Computed values

According to PET-OMAD-S+D3(BJ) (machine-learned potential), InGaPSb (Pmm2) (-2.4% biaxial strain in the (001) plane, other dimensions held) has a wavenumber of the lowest-lying optical phonon at the Brillouin zone centre (negative if imaginary) of 37.55 cm⁻¹.
At the MACE-MPA-0 (machine-learned potential) level, GaAl2As3 (I-4m2, tetragonal) ((001)-plane biaxial strain: -2%) shows an average volume per atom of 23.1 Å3/atom.
At the PBE level, Na4RuIrO6 (C2, monoclinic) shows a theoretical electronic band gap of 0.24 eV.
According to PBE+D3(BJ), HfZrSe4 (P-3m1, trigonal) (remark: without LO-TO splitting) has a maximum zone-center phonon frequency (no LO-TO splitting) of 258 cm⁻¹.
At the PBEsol level, EuPtGe3 (I4mm, tetragonal) shows an enthalpy of formation of -0.72 eV/atom.
At the SevenNet-l3i5 (machine-learned potential) level, PdNi (R-3m) (-1% uniaxial strain along [11-20]) shows a total energy per atom referenced to zero strain of 0.700 meV per atom and a tension-positive uniaxial stress of -1.708 GPa.
According to r²SCAN, HfGeO4 (P-4m2, tetragonal) has a theoretical lowest direct band-gap energy E_dir of 1.754 eV.
According to PBEsol, Ag5CuSn2 (Pmm2, orthorhombic) has a theoretical electronic band gap of 0.00 eV.
At the PBE level, GaAlN2 (P3m1, trigonal) (at a pressure of 0.5 GPa) shows a static k value of 9.6.
According to AM05, SrNbO2Se (P4/mmm, tetragonal) (at a pressure of 5 GPa) has a D(E) averaged from about 0.2 eV below to about 0.2 eV above E_F of 0.296 states/eV per atom.
According to PBE, CuZnGe2O6 (R3, rhombohedral) has an enthalpy of formation of -1.25 eV/atom.
According to PW91, a nanosheet of MgI2 has a conduction band minimum below the vacuum level of 2.86 eV.
At the HSE06 level, BaTiO2S (P4/mmm) (at 7.5 GPa) shows a theoretical electronic band gap of 1.31 eV.
At the WC level, PtAs2O6 (P-31m, trigonal) shows an average volume per atom of 10.8 Å3/atom.
According to rev-vdW-DF2, HfIr3Rh3As4 (Amm2, orthorhombic) has an average volume per atom of 15.9 Å3/atom.
According to vdW-DF, In2PBi (R3m) (-0.8% uniaxial strain along [11-20]) has an average volume per atom of 35.1 Å3/atom.
According to PBEsol, Te3SeO12 (P4/m, tetragonal) (at a pressure of 5 GPa) has a ΔV/V_0 of -3.213 %.
At the PET-OMat-S (machine-learned potential) level, Ba2AlNbO6 (P4/mmm, tetragonal) shows a VRH shear modulus G of 100.1 GPa, a modulus of elasticity (Hill average) of 245.9 GPa, a C11 of 280.5 GPa, a C12 of 89.42 GPa, a C13 of 99.80 GPa and a C33 of 221.7 GPa.
According to HSE06@PBE, GaPN2O (Cm, monoclinic) has a theoretical electronic band gap of 5.60 eV.
According to MACE-MPA-0 (machine-learned potential), Sc3BTl (Pm-3m, cubic) has an average volume per atom of 20.3 Å3/atom. In experiments on Sc3BTl (Pm-3m), the volume is 18.47 Å³/atom (diffraction).
At the MACE-MPA-0 (machine-learned potential) level, TaInB4 (Pmmm) (remark: without LO-TO splitting) shows a maximum zone-center phonon frequency (no LO-TO splitting) of 780 cm⁻¹.
According to PBEsol, Ti6Ni7Ga16 (Fm-3m, cubic) (at a pressure of 1.5 GPa) has a D(E) averaged from about 0.4 eV below to about 0.4 eV above E_F of 0.433 states/eV per atom.
At the PBEsol level, W2Nb3 (Fmmm, orthorhombic) shows an average volume per atom of 16.7 Å3/atom.
At the r²SCAN level, full-Heusler Ni2MnSn shows a net magnetization of 1.11 Bohr magnetons per atom. When it is measured, the saturation moment per atom is 1.05 μB (L2_1 Heusler).